[Boltzmann equation in PET-MAD, on a structure that the potential relaxed and DFT didn't] ThAsH (I4₁md, tetragonal), temperature: 300: Tr(κL)/3 at 300 K (BTE, ML interatomic potential) = 12.82 W/(m K), phonon thermal conductivity in the direction of highest conductivity at 300 K from Boltzmann transport calculations with an ML potential = 13.87 W/(m K), MLIP-BTE phonon thermal conductivity at 300 K, minimised over all directions = 10.70 W/(m K), max-to-min anisotropy ratio of the phonon thermal conductivity at 300 K from BTE calculations with a machine-learned force field = 1.30, average lattice thermal conductivity without isotope scattering at 300 K from the Boltzmann transport equation with a machine-learned interatomic potential = 12.83 W/(m K), average fractional linewidth Γ/ω at T = 300 K from the phonon BTE with an ML potential = 1.03 %
[DFT (r2SCAN)] BaMg(TeO₃)₂ (Pnma, orthorhombic): average volume per atom = 15.5 Å^3/atom
[hybrid DFT (HSE06)] Hf3Zr4SiO16 (P-42m): crystallographic density Dx = 7.57 g/cm^3, energy above the lowest-energy combination of other phases = 53 meV per atom
[DFT (r2SCAN)] ErMn₄Fe₂Sn₆ intermetallic (Cmm2, orthorhombic) (remark: 4f moments left out): maximum atomic magnetic moment μ_max = 3.64 Bohr magnetons, spontaneous magnetization = 0.00 T, unsigned degree of spin polarisation at EF = 0.00 %, energy advantage of parallel spin alignment over the best alternative arrangement = -16 meV per magnetic atom
[r2SCAN+U] Ni5O8 (R-3m): B0 = 131 GPa
[Boltzmann equation in r2SCAN+rVV10] ZnBe2Se3 (P3m1), temperature: 300, grain: 20: isotropic average of the lattice thermal conductivity tensor at 300 K (Boltzmann transport, r2SCAN meta-GGA) = 24.77 W/(m K), worst-direction phonon thermal conductivity kph at 300 K (Boltzmann transport, r2SCAN) = 16.92 W/(m K), highest-to-lowest directional ratio of lattice thermal conductivity κl at 300 K obtained by solving the BTE with r2SCAN force constants = 1.70, mean relative phonon linewidth at 300 K (BTE, r2SCAN) = 0.54 %, r2SCAN BTE coherent share of κ_lat at 300 K = 0.37 %, orientationally averaged lattice contribution to the thermal conductivity for a crystallite size of 20 nm at 300 K (vdW-corrected r2SCAN) = 5.4 W/(m K)
[r2SCANh] Li₅Sc₄TaIr₄ZnSn₅ (I4̄, tetragonal): average volume per atom = 16.6 Å^3/atom
[DFT (r2SCAN)] Ag₂Au₃In intermetallic (R32, rhombohedral): net spin moment = 0.00 μB per atom
[r2SCAN+U] zirconium tungsten oxide (ZrWO₄) (I4₁/amd, tetragonal): B0 = 279 GPa
[DFT (r2SCAN)] CsRbLa2Si2O8 (P21), temperature: 300: lattice thermal conductivity along the most conductive direction at 300 K (BTE, r2SCAN) = 1.46 W/(m K), average lattice thermal conductivity κL at 300 K without isotope scattering (Boltzmann transport equation, r2SCAN) = 1.31 W/(m K), 4ph scattering rate Γ_4ph normalised by the total rate for heat-carrying modes at 300 K (BTE with r2SCAN force constants) = 9.0 %, phonon mean free path at 50% cumulative lattice thermal conductivity at 300 K (BTE, r2SCAN) = 8.9 nm, lattice thermal conductivity along the a axis at 300 K from the Boltzmann transport equation with r2SCAN = 1.34 W/(m K), r2SCAN lattice thermal conductivity κL in the b direction at 300 K from the phonon Boltzmann equation = 1.46 W/(m K)
[DFT (r2SCAN)] Be₂AsP (P2₁2₁2₁, orthorhombic): crystallographic density Dx = 3.58 g/cm^3, energy above the lowest-energy combination of other phases = 136 meV per atom, cohesive energy per atom = 3.62 eV/atom
[HSE06, on the structure from r2SCAN+U, of the electrons alone, at long wavelengths] cobalt tin niobium oxide (CoSnNb₂O₈) (C2/m, monoclinic): optical index n = 2.184, linear birefringence = 0.308
[DFT (r2SCAN)] Na₈Al₄Ta₃NbO₂₀ (P2₁/m, monoclinic), (010) facet: surface energy = 0.99 J/m²
[hybrid DFT (HSE06)] Bi7Mg5SiB15O40 (P1): crystallographic density Dx = 6.15 g/cm^3, energy above the lowest-energy combination of other phases = 44 meV per atom
[r2SCAN+rVV10] In₂Te₃Se₂ (Cm, monoclinic): computed Eg (direct) = 1.65 eV
[DFT-PBEsol] ScOsGe (P-62m), (10-11) surface: surface energy = 2.14 J/m²
[r2SCAN+DMFT at 600 K with no U on the anions, paramagnetic] Ni4In7SnO16 (P2/m), double counting: following, bands: r2scan, kelvin: 600, wavelength: 5000: lowest plasmon energy (DMFT, best-conducting or mean polarization) = 1.16 eV
[DFT (r2SCAN)] strontium gold silicide (Sr₃AuSi₅) (P6̄2m, hexagonal): average volume per atom = 23.2 Å^3/atom
[DFT (r2SCAN)] iron aluminum silicide (Fe₂Al₃Si) (Fd3̄m, cubic): B0 = 135 GPa
[DFT (r2SCAN)] barium magnesium oxide (BaMgO₂) (P3₁21, trigonal) (remark: without LO-TO splitting): highest optical phonon frequency at Γ = 637 cm-1
[DFT (r2SCAN)] gold diantimonide (AuSb₂) (Pa3̄, cubic): average volume per atom = 25.4 Å^3/atom; vs experiment: volume 24.60 Å³/atom (diffraction)
[r2SCAN+rVV10, for the best-conducting or the mean polarisation] AlHf4Se4S4 (F-43m) (remark: above a zero of ε1 at 0.38 eV that is too damped to count): lowest plasmon energy (best-conducting or mean polarization) = 0.81 eV
[r2SCANh] LaHgGaTiO₆ (Pc, monoclinic): computed Eg (direct) = 2.93 eV, bandgap calculated with spin–orbit coupling (SOC) = 2.91 eV, crystallographic density Dx = 7.96 g/cm^3, energy above the lowest-energy combination of other phases = 69 meV per atom
[DFT (r2SCAN)] lithium nickel gallium germanide (Li₂Ni₉Ga₆Ge₂) (R3̄m, rhombohedral): formation enthalpy = -0.35 eV/atom
[r2SCAN+rVV10] Ca₉Sn₃Si₄O₁₆I₈ (P1, triclinic): elastic shear modulus = 17 GPa, elastic modulus (E) = 45 GPa
[DFT (r2SCAN)] LiCaMgSbTe (P3m1): formation enthalpy = -1.17 eV/atom
[hybrid DFT (HSE06)] Cu2TiSe3 (C222): computed E_gap = 1.50 eV
[DFT (r2SCAN)] PbPt2GaAl3O11 (P63mc): computed E_gap = 1.19 eV
[DFT (r2SCAN)] AgPa₃N₄Se₂ (R3m, rhombohedral): average volume per atom = 18.1 Å^3/atom
[r2SCAN+rVV10] MgHg2Se3 (Cmc21): formation enthalpy = -0.62 eV/atom
[r2SCAN+U] bismuth iron oxide (Bi₂₅FeO₃₉) (P1, triclinic), (101) facet: surface energy = 0.58 J/m²
[r2SCAN+rVV10] magnesium tin antimonide (MgSnSb₂) (I4̄2d, tetragonal), temperature: 300: lattice thermal conductivity along the most conductive direction at 300 K (BTE, r2SCAN) = 8.03 W/(m K), average lattice thermal conductivity κL at 300 K without isotope scattering (Boltzmann transport equation, r2SCAN) = 8.06 W/(m K), 4ph scattering rate Γ_4ph normalised by the total rate for heat-carrying modes at 300 K (BTE with r2SCAN force constants) = 18.8 %, phonon mean free path at 50% cumulative lattice thermal conductivity at 300 K (BTE, r2SCAN) = 342.2 nm, lattice thermal conductivity along the a axis at 300 K from the Boltzmann transport equation with r2SCAN = 7.90 W/(m K), r2SCAN lattice thermal conductivity κL in the b direction at 300 K from the phonon Boltzmann equation = 7.90 W/(m K)